Q: What does DFT-r2SCAN give for Pd9Fe7 [I4/mmm] (remark: not the ground state)?
A: The average DOS within approximately ±0.4 eV of the Fermi level is 0.944 states/eV per atom, the spin polarization ratio near the Fermi energy is -17.70 % and the highest spin magnetic moment among all atomic sites is 3.429 Bohr magnetons.

Q: What does r2SCAN+D3(BJ) give for Sn4VTe10 [P-3m1] (-2% [11-20] uniaxial strain) (remark: doubtful: it relaxed to a cell whose proportions differ from the given one's by over 8%)?
A: The average DOS within approximately ±0.4 eV of the Fermi level is 0.461 states/eV per atom, the spin polarization ratio near the Fermi energy is 20.06 %, the highest spin magnetic moment among all atomic sites is 1.977 Bohr magnetons, the strain energy E_s is -0.928 meV/atom and the tension-positive uniaxial stress is -0.710 GPa.

Task: estimate the rev-vdW-DF2 result for Bi3CrSe6S2 [C2/m] (in the CrSb3Se6S2 lattice).
Answer: average DOS within approximately ±0.4 eV of the Fermi level 0.585 states/eV per atom, spin polarization ratio near the Fermi energy 12.56 % and highest spin magnetic moment among all atomic sites 2.190 Bohr magnetons

Task: estimate the N12 result for HfZr3P4 [P-3m1] (+3.38% shear strain between [11-20] and [1-100]).
Answer: average DOS within approximately ±0.4 eV of the Fermi level 0.300 states/eV per atom

Q: What does rev-vdW-DF2 give for W3VSe8 [Pmm2] (-1% biaxial strain parallel to (010))?
A: The average DOS within approximately ±0.4 eV of the Fermi level is 0.357 states/eV per atom, the strain energy E_s is 2.805 meV/atom and the average of the two in-plane principal stresses (tension taken as positive) is -2.221 GPa.

Q: What does HSE12 give for BiIn3Cu4 [C2/m]?
A: The average DOS within approximately ±0.4 eV of the Fermi level is 0.310 states/eV per atom.

Task: estimate the DFT-HSE06 result for Zn9Se8 [Fm-3m] (on the lattice of Co9Se8).
Answer: average DOS within approximately ±0.4 eV of the Fermi level 0.124 states/eV per atom

Q: What does rVV10 give for TaSn2Pt2Se10 [P-3m1] (-0.8% uniaxial strain along [1-100])?
A: The average DOS within approximately ±0.4 eV of the Fermi level is 0.288 states/eV per atom, the strain energy E_s is 0.422 meV/atom and the tension-positive uniaxial stress is -0.725 GPa.

Q: What does DFT (LDA) give for spinel Cr2CuSe4?
A: The average DOS within approximately ±0.4 eV of the Fermi level is 0.348 states/eV per atom, the spin polarization ratio near the Fermi energy is 68.38 % and the highest spin magnetic moment among all atomic sites is 3.064 Bohr magnetons.
Experimentally, it has an ordered moment of 2.64 μB (for Cr, by polarised neutron diffraction, on a single crystal).

Q: What does DFT-PBEsol give for SnGa5Ba5 [P-6m2] (+1.2% biaxial strain parallel to (0001))?
A: The average DOS within approximately ±0.4 eV of the Fermi level is 0.429 states/eV per atom, the strain energy E_s is 1.189 meV/atom and the average of the two in-plane principal stresses (tension taken as positive) is 0.712 GPa.

Task: estimate the optB88-vdW result for Sn3CoAgAu7 [Imm2] (remark: doubtful).
Answer: average DOS within approximately ±0.4 eV of the Fermi level 0.490 states/eV per atom and spin polarization ratio near the Fermi energy -36.49 %

Task: estimate the mBEEF result for NiPdNa2O4 [P2/m] (parallel spins).
Answer: average DOS within approximately ±0.4 eV of the Fermi level 0.234 states/eV per atom, spin polarization ratio near the Fermi energy 23.98 % and highest spin magnetic moment among all atomic sites 1.614 Bohr magnetons